Computed values

BEEF-vdW run on NiCo2 (Fd-3m) finished: formation energy = 0.21 eV per atom
DFT-r2SCAN run on ZrNiGa (P6_3/mmc) finished: formation energy = -0.60 eV per atom
DFT-r2SCAN run on FeCo2Pd (P3m1) finished: formation energy = 0.06 eV per atom
r2SCAN+rVV10 run on MnAl6Si2 (P-62m) finished: formation energy = 0.02 eV per atom
DFT-r2SCAN run on Ni2Pd4Cu3Al3 (P3m1) finished: formation energy = -0.43 eV per atom
PBEsol+D3(BJ) run on C2H5F6N2Bi (P2_1/c) (remark: doubtful: it includes the strain energy of another functional's geometry) finished: formation energy = -1.02 eV per atom
MACE-MPA-0 (machine-learned potential) run on LaRuMnSi2 (F222) finished: formation energy = -0.72 eV per atom
MS-PBEl run on Cr2ZrTi2CN4 (Imm2) (remark: doubtful: it includes the strain energy of another functional's geometry) finished: formation energy = -1.04 eV per atom
DFT-r2SCAN run on Ti2Nb2Si3 (R-3m) finished: formation energy = -0.31 eV per atom
RPA@r2SCAN run on LiScNiSi (F-43m) finished: formation energy = -0.62 eV per atom
rev-vdW-DF2 run on D022 VPt3 (I4/mmm) finished: formation energy = -0.46 eV per atom; vs experiment: formation enthalpy = -110 kJ/mol, or -0.284 eV/atom (direct synthesis calorimetry at 1473 K)
DFT-PBEsol run on LaZnGa (C2/m) finished: formation energy = -0.55 eV per atom
DFT-PBEsol run on NaAuSe (Cmcm) (remark: doubtful: it relaxed to a cell whose proportions differ from the given one's by over 8%) finished: formation energy = -0.55 eV per atom
MACE-MPA-0 (machine-learned potential) run on Rh3Co13 (Cmm2) finished: formation energy = 0.03 eV per atom
PET-OMat-S (machine-learned potential) run on CaFeAgSi2 (I-4m2) (remark: not the ground state) finished: formation energy = -0.26 eV per atom
PBEsol+D3 run on CaLa2O4 (Fd-3m) (remark: doubtful: it includes the strain energy of another functional's geometry) finished: formation energy = -3.20 eV per atom